In$_{4}$SnPb$_{3}$ (C222, orthorhombic)
functional: PBEsol
remark: doubtful: the k-mesh, or the interpolation on it, may be too coarse
lattice constant a: 6.896 Å
lattice constant b: 9.235 Å
lattice constant c: 6.926 Å

NaSrRhF6 (P312, #149)
functional: r²SCAN
lattice constant a: 5.508 Å
lattice constant c: 5.163 Å
density: 4.009 g/cm³
mean distance to the nearest neighbour: 2.065 Å

Ga$_{5}$N$_{2}$P$_{2}$As (R3m, rhombohedral)
functional: r²SCAN
lattice constant a: 3.625 Å
lattice constant c: 44.84 Å
density: 5.013 g/cm³
mean distance to the nearest neighbour: 2.135 Å

WPd$_{3}$ (I4/mmm, tetragonal)
functional: r²SCAN
lattice constant a: 3.848 Å
lattice constant c: 7.980 Å
density: 14.14 g/cm³
mean distance to the nearest neighbour: 2.721 Å
shortest distance from Pd to its first shell of neighbours: 2.721 Å
longest distance from Pd to its first shell of neighbours: 2.772 Å

AgBS2 (C2/c)
functional: HSE06+D3
lattice constant a: 7.508 Å
lattice constant b: 9.115 Å
lattice constant c: 5.182 Å
density: 3.850 g/cm³
mean distance to the nearest neighbour: 2.037 Å
β of the conventional cell: 117.2 °

Sc2IrCu (Immm)
functional: r²SCAN
lattice constant a: 4.559 Å
lattice constant b: 4.563 Å
lattice constant c: 6.431 Å
density: 8.582 g/cm³
mean distance to the nearest neighbour: 2.789 Å
mean distance from Cu to its 8 nearest neighbours: 2.790 Å

InPS4 (I-4), +1.5% uniaxial strain along [001]
functional: r²SCAN
lattice constant a: 5.701 Å
lattice constant c: 9.182 Å
density: 3.050 g/cm³
mean distance to the nearest neighbour: 2.120 Å
shortest distance from In to its first shell of neighbours: 2.499 Å
longest distance from In to its first shell of neighbours: 2.499 Å
experiment: unstrained InPS4 (tetragonal, I-4): a = 5.59 Å, density = 3.16 g/cm³

Ti$_{4}$N$_{3}$ (Cmmm, orthorhombic)
functional: r²SCAN
lattice constant a: 5.955 Å
lattice constant b: 8.405 Å
lattice constant c: 3.000 Å
density: 5.165 g/cm³
mean distance to the nearest neighbour: 2.074 Å
shortest distance from Ti to its first shell of neighbours: 2.057 Å

MoIn$_{4}$ (Im$\bar{3}$m, cubic)
functional: r²SCAN
lattice constant a: 6.358 Å
density: 7.175 g/cm³
mean distance to the nearest neighbour: 2.753 Å

Bi2OS2 (P4/nmm)
functional: HSE06+D3
lattice constant a: 3.927 Å
lattice constant c: 13.97 Å
density: 7.678 g/cm³
mean distance to the nearest neighbour: 2.488 Å
shortest distance from O to its first shell of neighbours: 2.327 Å
longest distance from O to its first shell of neighbours: 2.327 Å
experiment: a = 3.961, c = 13.802 Å (tetragonal layered, CeOBiS2 type, 300 K, synchrotron powder XRD)

IrPtSn$_{4}$ (P4/mmm, tetragonal)
functional: r²SCAN
lattice constant a: 4.536 Å
lattice constant c: 6.401 Å
density: 10.87 g/cm³
mean distance to the nearest neighbour: 2.766 Å

ordered Mg$_{0.5}$Zn$_{0.5}$Te (Pmc2$_{1}$, orthorhombic), +2.4% biaxial strain parallel to (100)
functional: r²SCAN
lattice constant a: 4.347 Å
lattice constant b: 7.912 Å
lattice constant c: 7.469 Å
density: 4.458 g/cm³
mean distance to the nearest neighbour: 2.713 Å
shortest distance from Mg to its first shell of neighbours: 2.799 Å

ordered Sc$_{0.75}$Al$_{0.25}$N (I4/mmm, tetragonal), at a pressure of 10 GPa
functional: r²SCAN
lattice constant a: 4.375 Å
lattice constant c: 8.635 Å
density: 4.377 g/cm³
mean distance to the nearest neighbour: 2.124 Å
shortest distance from N to its first shell of neighbours: 2.056 Å
longest distance from N to its first shell of neighbours: 2.262 Å

ScCo (Pm-3m)
functional: r²SCAN
lattice constant a: 3.140 Å
density: 5.571 g/cm³
mean distance to the nearest neighbour: 2.720 Å
experiment: a = 3.143 Å (CsCl type)

Mg$_{2}$Rh$_{4}$GaSi (P4/mmm, tetragonal)
functional: r²SCAN
lattice constant a: 4.235 Å
lattice constant c: 6.020 Å
density: 8.583 g/cm³
mean distance to the nearest neighbour: 2.584 Å

L12 Pt3In (Pm-3m), +2.25% uniaxial strain along [111]
functional: r²SCAN
lattice constant a: 4.027 Å
density: 17.81 g/cm³
mean distance to the nearest neighbour: 2.820 Å
shortest distance from In to its first shell of neighbours: 2.820 Å
longest distance from In to its first shell of neighbours: 2.875 Å
mean transverse strain: -0.667 %
experiment: unstrained Pt3In (Cu3Au type, Pm-3m): a = 3.99 Å; unstrained Pt3In (yixunite, Pm-3m): density = 18.33 g/cm³ (given as specific gravity)

Na$_{2}$CaGeCl$_{6}$ (R3, rhombohedral), -1.5% biaxial strain parallel to (0001)
functional: r²SCAN
lattice constant a: 6.823 Å
lattice constant c: 18.87 Å
density: 2.432 g/cm³
mean distance to the nearest neighbour: 2.691 Å
shortest distance from Cl to its first shell of neighbours: 2.659 Å
longest distance from Cl to its first shell of neighbours: 2.847 Å

InGa$_{4}$PAs$_{4}$ (R3m, rhombohedral), +0.75% biaxial strain parallel to (0001)
functional: HSE06
lattice constant a: 4.075 Å
lattice constant c: 49.57 Å
density: 5.063 g/cm³
mean distance to the nearest neighbour: 2.454 Å
shortest distance from P to its first shell of neighbours: 2.372 Å
longest distance from P to its first shell of neighbours: 2.459 Å

LaAg$_{2}$Al$_{2}$ (I4/mmm, tetragonal), +1.5% biaxial strain parallel to (110)
functional: r²SCAN
lattice constant a: 4.533 Å
lattice constant c: 10.63 Å
density: 6.218 g/cm³
mean distance to the nearest neighbour: 2.777 Å
shortest distance from Ag to its first shell of neighbours: 2.643 Å
longest distance from Ag to its first shell of neighbours: 2.643 Å

MnRh2Ga (Fm-3m)
functional: r²SCAN
lattice constant a: 6.020 Å
density: 10.06 g/cm³
mean distance to the nearest neighbour: 2.607 Å
shortest distance from Mn to its first shell of neighbours: 2.607 Å
longest distance from Mn to its first shell of neighbours: 2.607 Å

Pd$_{2}$Si$_{3}$ (P6$_{3}$/mmc, hexagonal), ε_[0001] = +2.4%, uniaxial
functional: r²SCAN
lattice constant a: 3.828 Å
lattice constant c: 12.49 Å
density: 6.227 g/cm³
mean distance to the nearest neighbour: 2.479 Å
shortest distance from Si to its first shell of neighbours: 2.453 Å
longest distance from Si to its first shell of neighbours: 2.585 Å

Sr$_{2}$BiH$_{2}$ (I4/mmm, tetragonal)
functional: r²SCAN
lattice constant a: 4.065 Å
lattice constant c: 14.22 Å
density: 5.459 g/cm³
mean distance to the nearest neighbour: 2.690 Å
mean distance from Bi to its 20 nearest neighbours: 3.890 Å

NdTeF (Cmme, orthorhombic)
functional: PBEsol
lattice constant a: 5.825 Å
lattice constant b: 5.840 Å
lattice constant c: 7.561 Å
density: 7.511 g/cm³
mean distance to the nearest neighbour: 2.747 Å
shortest distance from Te to its first shell of neighbours: 3.194 Å

Ti$_{3}$ZnN (Pm$\bar{3}$m, cubic)
functional: r²SCAN
lattice constant a: 4.086 Å
density: 5.428 g/cm³
mean distance to the nearest neighbour: 2.212 Å